Simulation summary

When Cu2InBS4 (I-4) is calculated with GW (G₀W₀@HSE06), the computed Eg (direct) is 2.364 eV.
We ran DFT-HSE06 on KAgC2N2 (R-3m) (-2% uniaxial strain along [1-100]) and found that its computed Eg (direct) is 4.722 eV.
We ran DFT-r2SCAN on K2Ti4O9 (potassium tetratitanate) (#12) (+2.4% strain along the [010] axis, no transverse cell relaxation) and found that its computed Eg (direct) is 3.578 eV. As measured, unstrained K2Ti4O9 (C2/m) has a band gap of 3.54 eV (optical absorption edge).
When C12H4Cl4S4 (#14) (at 1 GPa) is calculated with DD-RSH-CAM, the computed Eg (direct) is 4.329 eV.
When C12H12CrO6 (#146) is calculated with DFT (LDA), the computed Eg (direct) is 3.468 eV.
We ran DFT-HSE06 on SrTe3 (#113) and found that its computed Eg (direct) is 1.583 eV, its GH is 18.43 GPa, its Young's modulus (Voigt–Reuss–Hill average) is 45.93 GPa, its elastic constant C11 is 49.52 GPa, its elastic constant C12 is 30.05 GPa and its elastic constant C13 is 13.21 GPa.
When SnPtO4 (Cmmm) (+1.5% biaxial strain in the (100) plane) is calculated with r2SCAN+D3(BJ) (remark: doubtful: the gap is so narrow that the bands may be crossed or inverted), the computed Eg (direct) is 0.128 eV.
We ran WC on KLuO2 (#194) and found that its computed Eg (direct) is 3.501 eV.
When a nanosheet of Hg6TeS3Se2 (ε_biax = +1.6% in plane) is calculated with DFT-r2SCAN, the computed Eg (direct) is 0.625 eV.
When Cu4Cd2SnSiS2Se6 (Cm) (+3% uniaxial strain along [001], other dimensions held) is calculated with DFT-r2SCAN, the computed Eg (direct) is 0.271 eV.
We ran M08-HX on Sn3PbTe4 (#221) (at 6 GPa) and found that its computed Eg (direct) is 2.249 eV.
When SiSn (#82) (biaxially strained by -1.6% in the (001) plane) is calculated with M05-2X, the computed Eg (direct) is 3.131 eV.
When Na4K2I5Cl (#12) is calculated with DFT-HSE06, the computed Eg (direct) is 4.500 eV and the hole effective mass (harmonic mean over directions) is 0.986 m_0.
When C14H16Cl2N2O6 (#2) is calculated with DD-r2SCANH, the computed Eg (direct) is 4.155 eV.
We ran DFT-HSE06 on PbZn5Se2Te4 (P3m1) and found that its computed Eg (direct) is 1.312 eV.
We ran CAM-B3LYP on Sr12Si3GeO4 (#6) (+3% strain along the [001] axis, no transverse cell relaxation) and found that its computed Eg (direct) is 3.295 eV.